Cd4GeSiO8 (space group P2/m), (010)-plane biaxial strain: +0.8% by PET-MAD-S 1.6 (machine-learned potential) -> volume 11.2 Å³/atom
2H-NbSe2 (space group P6_3/mmc), uniaxial strain ε = +4.5% along [1-100] by optB88-vdW -> volume 23.5 Å³/atom; vs experimental value: unstrained NbSe2 (P63/mmc): volume 21.44 Å³/atom (diffraction)
CoPdAs (space group P4/nmm) by r2SCAN-L -> volume 14.0 Å³/atom
Ba2HfSe4 (space group I4/mmm) by DFT (PBEsol) -> volume 30.1 Å³/atom